First-principles data

At the hybrid DFT (HSE06) level, TaNi2Al (Fm-3m) (+1% biaxial strain in the (001) plane, other dimensions held) (remark: without LO-TO splitting) shows a top optical phonon of 296 cm-1. According to MACE-MPA-0 (machine-learned potential), Al5As3Sb2 (R3m) (remark: without LO-TO splitting) has a top optical phonon of 343 cm-1. At the DFT (PBEsol) level, MgTe (P3m1) (remark: without LO-TO splitting) shows a top optical phonon of 278 cm-1. According to SevenNet-l3i5 (machine-learned potential), PbY (Cmcm) (remark: without LO-TO splitting) has a top optical phonon of 119 cm-1. According to DFT (PBEsol), Mo2N (R-3m) (at 4 GPa) (remark: without LO-TO splitting) has a top optical phonon of 647 cm-1. At the HSE06+D3 level, AlBr2I (P-1) (remark: without LO-TO splitting) shows a top optical phonon of 457 cm-1. At the DFT (PBEsol) level, BaSbSi (P-6m2) (remark: without LO-TO splitting) shows a top optical phonon of 207 cm-1. At the PET-OMat-S (machine-learned potential) level, Ge2BiGaTe5 (Cm) (remark: without LO-TO splitting) shows a top optical phonon of 192 cm-1. At the DFT (r2SCAN) level, Cu2YLaS4 (P-3m1) ((11-20) in-plane biaxial strain of +1.5%) (remark: without LO-TO splitting) shows a top optical phonon of 417 cm-1. At the r2SCAN+D3(BJ)-ATM level, stannite ZnAg2SiSe4 (I-42m) (remark: without LO-TO splitting) shows a top optical phonon of 415 cm-1. At the DFT (r2SCAN) level, Cu2BaGeS3Se (P1) ((100) in-plane biaxial strain of -2%) (remark: without LO-TO splitting) shows a top optical phonon of 389 cm-1. At the DFT (LDA) level, Sc2ZnAl3 (R-3m) (remark: without LO-TO splitting) shows a top optical phonon of 465 cm-1. At the HSE06+D3(BJ) level, Bi2GaInS2 (Cm) (under +2.25% shear between [001] and [010]) (remark: without LO-TO splitting) shows a top optical phonon of 297 cm-1. At the hybrid DFT (HSE06) level, Ta6O (C2/m) (remark: without LO-TO splitting) shows a top optical phonon of 661 cm-1. At the DFT (PBEsol) level, CsKScBiSe4 (P2/m) (remark: without LO-TO splitting) shows a top optical phonon of 229 cm-1. According to SevenNet-l3i5 (machine-learned potential), RuO2 (P42/mnm) ((110) in-plane biaxial strain of +1.5%) (remark: without LO-TO splitting) has a top optical phonon of 563 cm-1. When unstrained RuO2 (rutile, P42/mnm) is measured, the highest zone-centre phonon is 716 cm⁻¹ (single crystal, B2g, highest of Raman-active modes only, Raman scattering). At the hybrid DFT (HSE06) level, NbRuCu4 (F-43m) (remark: without LO-TO splitting) shows a top optical phonon of 385 cm-1. At the PET-OMat-S (machine-learned potential) level, Ni4HgCa (F-43m) (remark: without LO-TO splitting) shows a top optical phonon of 275 cm-1. According to rev-vdW-DF2, TaO (R-3m) (fixed VO cell) (remark: without LO-TO splitting) has a top optical phonon of 680 cm-1. At the hybrid DFT (HSE06) level, L12 Rh3Nb ((111) in-plane biaxial strain of -3%, no out-of-plane cell relaxation) (remark: without LO-TO splitting) shows a top optical phonon of 288 cm-1. At the DFT (PBEsol) level, NaAgPo (P4/nmm) (remark: without LO-TO splitting) shows a top optical phonon of 135 cm-1. At the HISS level, Sc2GeSe (R-3m) (under +3.38% shear between [0001] and [1-100]) (remark: without LO-TO splitting) shows a top optical phonon of 280 cm-1. At the GFN1-xTB (tight binding) level, TiS3 (Cmcm) ((010) in-plane biaxial strain of +0.75%) (remark: doubtful: it relaxed to a cell whose proportions differ from the given one's by over 8%; without LO-TO splitting) shows a top optical phonon of 494 cm-1. Experiment gives unstrained TiS3 (monoclinic, P21/m) a highest zone-centre phonon of 556 cm⁻¹ (300 K, Raman spectroscopy). According to DFT (r2SCAN), Pb2AgBr5 (C2/c) (P = 1 GPa) (remark: without LO-TO splitting) has a top optical phonon of 139 cm-1.